First-principles data

Within r2SCAN+U, LaBiFe2O6 (lanthanum bismuth iron oxide) [R3, #146] is found to have a shear modulus of 71 GPa and a Young's modulus of 183 GPa. SrZn2As2 [P-3m1] was studied in r2SCAN meta-GGA, where its net magnetic moment equals 0.0 μB/atom. Within r2SCAN meta-GGA, the Ba-La-Zn-Tl compound BaLaZnTl [F-43m, #216] is found to have an energy above competing phases of 125 meV/atom and a states at Fermi level of 0.54 per eV per atom. Within r2SCAN+U, Zn7NiO8 [R3m] is found to have a density of 5.67 g/cm³ and an energy above competing phases of 54 meV/atom. MgPd4Au3 [I4/mmm] was studied in phonons alone in r2SCAN, at 300 K, where its mean free path of electrons at 300 K in r2SCAN equals 32.6 nm. Within r2SCAN+D4, CuBS [R3m, #160] is found to have a bulk modulus of 115 GPa. Within r2SCAN meta-GGA, Mg5ZrTa2N8 [P-1] is found to have a density of 6.71 g/cm³ and a cohesive energy of 5.66 eV/atom. Within HSE06 hybrid DFT, AcZnAsO [R-3m] is found to have a net magnetic moment of 0.0 μB/atom. Ho3Tm2S6 (holmium thulium sulfide) [C2/m, #12] was studied in r2SCAN meta-GGA (remark: 4f moments left out), where its net magnetic moment equals 0.0 μB/atom. Within r2SCAN+rVV10 with independent particles and HSE06's gap, where absorption reaches 1 per μm, Cd11Ge2Te11 [Pmm2, #25] is found to have a photon energy at which absorption reaches 1 per μm of 1.10 eV. Sc4N3 [C2/c] was studied in r2SCAN meta-GGA, where its formation energy equals -1.9 eV/atom. Within r2SCAN meta-GGA, Pb4Sn2TaAsO13 [P21, #4] (temperature: 300) is found to have a lattice thermal conductivity in its best direction at 300 K by the Boltzmann equation in r2SCAN of 1.26 W/(m K), a mean lattice thermal conductivity with one isotope of each element at 300 K by the Boltzmann equation in r2SCAN of 1.24 W/(m K), a share of the heat-carrying phonons' scattering that is by four-phonon collisions at 300 K by the Boltzmann equation in r2SCAN of 15.1 %, a free path beyond which half of the heat is carried at 300 K by the Boltzmann equation in r2SCAN of 2.2 nm, a lattice thermal conductivity along a at 300 K by the Boltzmann equation in r2SCAN of 1.25 W/(m K) and a lattice thermal conductivity along b at 300 K by the Boltzmann equation in r2SCAN of 1.25 W/(m K). Within r2SCAN meta-GGA, TiAg7Cd3Al3B4 [P3m1] (spin-orbit: if heavy) is found to have a resistivity at 300 K of a square wire 8 nm wide in r2SCAN, with any correction for spin-orbit coupling of 21.8 μΩ cm. Within r2SCAN, of the electrons alone, at long wavelengths, galena (PbS) [Fm-3m, #225] is found to have a refractive index of 3.737 and a birefringence of 0.000. In experiments on it, the refractive index is 4.3 (galena, at 589 nm). Within r2SCAN meta-GGA, Ti5Ta7C8 (titanium tantalum carbide) [R3m, #160] is found to have a density of 10.80 g/cm³, an energy above competing phases of 3 meV/atom, a cohesive energy of 7.86 eV/atom and a states at Fermi level of 0.155 per eV per atom. Within an optimally tuned hybrid with spin-orbit coupling, ordered Mg0.5Zn0.5SiP2 [C2, #5] is found to have a calculated band gap of 2.2 eV. AgI [Fm-3m] was studied in optB86b-vdW, where its volume equals 28 Å³/atom. Experimentally, AgI (P6mm) has a volume of 34.45 Å³/atom (diffraction). Cu2GeO3 [C2/m, #12] was studied in HSE06 hybrid DFT, where its calculated least direct gap equals 2.47 eV, its density equals 5.54 g/cm³ and its energy above competing phases equals 86 meV/atom. Within r2SCAN+U, PbVO3 (lead vanadium oxide) [P4mm, #99] is found to have a net magnetic moment of 0.0 μB/atom. Within Ziman's formula (on r2SCAN's electron-phonon coupling, with PBEsol's spin-orbit correction), NiAs-type ScTe [P63/mmc] (spin-orbit: if heavy) is found to have a rise of the phonon-limited resistivity with temperature at 300 K in r2SCAN, with any correction for spin-orbit coupling of 0.358 % per K. Within r2SCAN meta-GGA, Ga5Sb2 (gallium antimonide) [R-3m, #166] is found to have a spin polarisation of the current, negative for the minority spin of 0.00 %, a lowest plasma frequency of any direction of 6.89 eV, a highest plasma frequency of any direction of 7.16 eV, a resistivity times mean free path of 10.8 10⁻¹⁶ Ω m², a resistivity times mean free path, along the best axis of 10.3 10⁻¹⁶ Ω m² and a resistivity times mean free path, along the worst axis of 12.2 10⁻¹⁶ Ω m². AlVWO6 (aluminum vanadium tungsten oxide) [Cmmm, #65] was studied in r2SCAN+U, where its formation energy equals -2.6 eV/atom. Within r2SCAN meta-GGA, Sc4SnSb3 (scandium tin antimonide) [Pm-3m, #221] is found to have a net magnetic moment of 0.0 μB/atom. Cu6Mn13Ga5Te24 (copper manganese gallium telluride) [C222, #21] was studied in r2SCAN+rVV10, where its formation energy equals -0.4 eV/atom. La2Ti4O11 (lanthanum titanium oxide) [P21, #4] was studied in r2SCAN meta-GGA, where its shear modulus equals 67 GPa and its Young's modulus equals 177 GPa. The (101) surface of LiCoO2 [Pnma] (no spin) was studied in r2SCAN meta-GGA, where its ionization energy equals 3.4 eV. Within r2SCAN meta-GGA, the (401) face of Zr-Ti compound ZrTi2 [C2/m, #12] is found to have a work function of 3.8 eV. Sr3Ca2Pt4Zn2P6 [P-3m1] was studied in r2SCAN meta-GGA, where its density equals 6.76 g/cm³, its energy above competing phases equals 24 meV/atom, its cohesive energy equals 4.39 eV/atom and its states at Fermi level equals 0.33 per eV per atom. Within r2SCAN meta-GGA, chalcopyrite MgGeSb2 is found to have a volume of 31 Å³/atom. V3MoN4 (vanadium molybdenum nitride) [P-6m2, #187] was studied in r2SCAN meta-GGA, where its formation energy equals -1.1 eV/atom. GaAlO3 (gallium aluminum oxide) [R3c, #161] was studied in r2SCAN meta-GGA, where its formation energy equals -2.7 eV/atom. the Hf-Nb-Cu compound HfNbCu [P4/nmm, #129] was studied in r2SCAN meta-GGA, where its shear modulus equals 57 GPa and its Young's modulus equals 152 GPa.